First-principles data

When orthorhombic Th₃Co₃SnPb₂ [#38] is calculated with PET-OMat-S (machine-learned potential), the volume is 22 Å³/atom.
When the orthorhombic ordered NiGe₀.₅Si₀.₅(010) surface [#26] (thickness t = 11.3 Å) is calculated with DFT-PBEsol, the mean distance to the nearest neighbour is 2.282 Å, the distance between the film's outermost nuclei is 9.869 Å and the shortest distance between two atoms is 2.213 Å.
We ran PBE+D3 on orthorhombic In₂GaSb₃ [#44] and found that its volume is 34 Å³/atom.
We ran SevenNet-l3i5 (machine-learned potential) on the (11-20) surface of CoSe [P63/mmc] (8.9 Å film) and found that its surface energy is 0.4 J/m2.
When Ga substituting for Ge in Pt2GeSi [Pmn21] (25% Ga) is calculated with SCAN, the density of states within about 0.4 eV of the Fermi level is 0.222 states/eV per atom.
When a 2D sheet of β-H₂NiO₂ (3-layer) is calculated with rev-vdW-DF2, the ionization potential is 2.6 eV.
We ran PBE+D3(BJ) on a 2D sheet of tetragonal Ge₂CO₂ [#119] (4-layer) and found that its electron effective mass is 0.28 m_e.
When tetragonal Ba₂SrPbSn₄O₁₂ [#139] is calculated with DFT-PBEsol (remark: doubtful: it includes the strain energy of another functional's geometry), the formation energy is -2.1 eV/atom.
When monoclinic Li₂CuO₂ [#12] is calculated with DFT (r2SCAN) (remark: doubtful), the density of states within about 0.4 eV of the Fermi level is 0.449 states/eV per atom.
When a neutral Ta-on-Si antisite (site 2 of 2) in YSi2TaO8 [I-4m2] (36-atom cell, from the pure elements) is calculated with RPBE (remark: doubtful: it includes the strain energy of another functional's geometry), the formation energy is 3.3 eV.
When the rhombohedral MgSnSSe(112̄0) surface [#160] (thickness t = 5.9 Å) is calculated with HSEsol, the calculated band gap is 2.3 eV.
Experiment gives ZrGeTe4 (Cmc21) a volume of 29.04 Å³/atom (150 K, diffraction). When orthorhombic ZrGeTe₄ [#36] is calculated with PET-OMat-S (machine-learned potential), the volume is 31 Å³/atom.
We ran SCAN on the neutral lithium interstitial (Liᵢ) in schafarzikite-type ZnSb₂O₄ (28-atom host supercell, chemical potentials taken from the elemental phases) (remark: doubtful: it includes the strain energy of another functional's geometry) and found that its formation energy is 0.7 eV.
We ran MACE-MPA-0 (machine-learned potential) on monoclinic LaY₅Ta₂O₁₄ [#12] and found that its volume is 14 Å³/atom.
We ran MACE-MPA-0+D3(BJ) (machine-learned potential) on the (10-11) surface of Sc2O3 [R-3c] (8.9 Å film) and found that its surface energy is 2.1 J/m2.
When Sc8AlInN10 [P4/m] is calculated with MACE-MPA-0 (machine-learned potential), the bulk modulus is 200 GPa.